Within PBEsol, Al3PSb2 [P3m1] (pressure: 4.5 GPa) is found to have a mean atomic volume of 24.4 Å³/atom. ScSbSe [P4/nmm] was studied in LDA, where its mean atomic volume equals 22.7 Å³/atom. Within TPSSh, NaGaTe2 [I-42d] is found to have a mean atomic volume of 34.2 Å³/atom. Within rev-vdW-DF2, orthorhombic copper germanium selenide is found to have a mean atomic volume of 22.5 Å³/atom. When Cu2GeSe3 (Cc) is measured, the volume is 21.48 Å³/atom (293 K, diffraction). Ga2B2P3Sb [R3m] was studied in PET-MAD-S 1.6 (machine-learned potential), where its mean atomic volume equals 17.4 Å³/atom. In3B2As5 [I-4m2] was studied in BLYP, where its mean atomic volume equals 23.9 Å³/atom. Within PET-MAD-S 1.6+D3(BJ) (machine-learned potential), FrAu3SeS [Cm] (remark: doubtful: it relaxed to a cell whose proportions differ from the given one's by over 8%) is found to have a mean atomic volume of 29.6 Å³/atom. Within HSE06, Sn3As4 [I-43d] is found to have a mean atomic volume of 27.5 Å³/atom.